We ran LDA on CdZn4S5 (R3m) (-2.4% biaxial strain in the (0001) plane) and found that its calculated min. direct gap is 1.306 eV. In experiments on CdZn4S5 (alloy, F-43m), the band gap is 3.25 eV (film, 190 nm, optical absorption).
When HgInGaTe4 (I-4, #82) (ε_biax = +0.75% in the (001) plane) is calculated with HSE06@PBE, the calculated min. direct gap is 1.170 eV.
When GeSi5 (Pmma) is calculated with GFN1-xTB (tight binding), the calculated min. direct gap is 0.547 eV.
We ran PBE on lead titanate (Amm2, #38) (at the lattice parameters of BaTiO3) and found that its calculated min. direct gap is 2.596 eV.